Crystal	Space group	Case	expt.	Theory	Volume per atom [Å³/atom]
PbGeCSi	P3m1, no. 156	ε_biax = -1.2% in the (0001) plane	-	PET-OMAD-S (machine-learned potential)	19.3
CuPbAs	P4₂/mmc, no. 131	-	-	optB88-vdW	28.3
LiScAuSn	F4̄3m, no. 216	-	-	PET-OMat-S (machine-learned potential)	18.9
cubic NbN	-	-	volume = 10.57 Å³/atom (diffraction)	PBE	10.7
GeSiO₄	C2/m, no. 12	at 3 GPa	-	MACE-MPA-0 (machine-learned potential)	8.8
Zr₃GeO₈	Pmmm, no. 47	-	Zr3GeO8 (I-42m): volume = 10.91 Å³/atom (diffraction)	PET-MAD-S 1.6 (machine-learned potential)	12.0
SrCuNiAs2	I-4m2	+3% uniaxial strain along [100]	-	SevenNet-0 (machine-learned potential)	18.9
SrI₂	Pnma, no. 62	uniaxial [100] strain of +0.75%	unstrained SrI2 (Pnma): volume = 42.38 Å³/atom (diffraction)	PBE	45.1